First-principles data

Nb2SbAu9 (P-3m1, trigonal) by MACE-MPA-0 (machine-learned potential) (remark: doubtful: it relaxed to a cell whose proportions differ from the given one's by over 8%) => second-order elastic constant C44 15.63 GPa, isotropic Poisson ratio (VRH) 0.442, polycrystalline P-wave velocity 3.148 km s⁻¹, transverse sound velocity v_t of the polycrystalline aggregate 1.017 km s⁻¹, Debye temperature from elastic constants 129.8 K
bromosilane (SiH3Br) (Cmc21, orthorhombic), at 3 gigapascals by HSE06+D3 (remark: without LO-TO splitting) => maximum zone-center phonon frequency (no LO-TO splitting) 2346 cm^-1
HfNi2Si2 (I4/mmm) by HSEsol => volume per atom 13 Å^3/atom
Hf2Ta3MoC6 (P-3m1, trigonal) by PBEsol => E_f -0.7 eV/atom
Sn3C3Pb2 (R3m, rhombohedral) by HSE06 => volume per atom 22 Å^3/atom
Ba2SrZnS4 (Cmmm) by mTASK => CBM effective mass 0.41 m_0
Y2AgO2 (Fmmm, orthorhombic) by MACE-MPA-0 (machine-learned potential) => volume per atom 19 Å^3/atom
chalcostibite copper antimony disulfide (Pnma, orthorhombic), (001) in-plane biaxial strain of -1.5% by r2SCAN => maximum distance from Cu to its first-shell neighbors 2.295 Å, strain perpendicular to the (001) plane 1.327 %
CsRbThBaS4 (P2/m, monoclinic) by PBEsol => volume per atom 32 Å^3/atom
CoAuSn4 (P4/mmm, tetragonal) by HSE06 => calculated energy band gap 0.0 eV
Ag2GeS2Te (Cmc21, orthorhombic), +4.5% shear deformation between [010] and [001] by r2SCAN => total energy per atom referenced to zero strain 2.178 meV atom⁻¹, stress in shear 0.613 GPa
15R-silicon carbide, (11-20) in-plane biaxial strain of +1.6% by vdW-DF-C09 => total energy per atom referenced to zero strain 8.999 meV atom⁻¹, mean in-plane stress (negative in compression) 8.281 GPa
Au3NbSeS2Te (Cm, monoclinic) by PET-OMat-S+D3(BJ) (machine-learned potential) => bulk modulus B 35 GPa
Mn2GeSe4 (Cmmm, orthorhombic), using the Mn2SnSe4 cell parameters by HISS => largest local magnetic moment (spin contribution) 4.640 Bohr magnetons
Zr2GaP (R-3m, rhombohedral) by r2SCAN => cell parameter a 3.734 Å, unit-cell edge length c 19.27 Å, ρ_calc 6.061 g/cm³, mean nearest-neighbour (NN) spacing 2.661 Å
TaNi3 (P63/mmc, hexagonal) by PBEsol => ab-plane electron-phonon resistivity at 300 K 28.69 μΩ-cm, phonon-limited electrical resistivity ρ_c at 300 K 30.86 μΩ-cm, electron-phonon interaction constant lambda 0.338, mean free path of electrons at 300 K 7.588 nm
1T-palladium diselenide, +1.5% shear deformation between [0001] and [1-100] by LDA => minimum optical phonon frequency ω_min at the Γ point (imaginary modes negative) 117.0 cm^-1
LiAlTe2O8 (C2/m, monoclinic), using the LiAlSe2O8 cell parameters by r2SCANh => calculated minimum direct band gap 2.854 eV
monoclinic indium tantalate, (001) in-plane biaxial strain of +1% by PET-OMat-S (machine-learned potential) => volume per atom 13 Å^3/atom; vs experimental value: unstrained InTaO4 (P2/c): volume = 11.98 Å³/atom (diffraction)
lanthanum orthoantimonate (LaSbO4) (I41/a, tetragonal) by r2SCAN+D3(BJ) => volume per atom 14 Å^3/atom
palladium (Pd), under uniaxial strain of -0.8% in the [111] direction by HSE06 => volume per atom 15 Å^3/atom; vs experimental value: unstrained Pd (Fm-3m): volume = 14.71 Å³/atom (diffraction)
Cu3Au-type Mn3Ge, (001) in-plane biaxial strain of +1% by r2SCAN => minimum optical phonon frequency ω_min at the Γ point (imaginary modes negative) 176.5 cm^-1
sodium hydrogen selenide (NaHSe) (C2, monoclinic), using the NaHS cell parameters by HSEsol => calculated minimum direct band gap 3.624 eV
Ba3OS2 (P-3m1, trigonal), under uniaxial strain of +2.4% in the [1-100] direction by LDA => volume per atom 27 Å^3/atom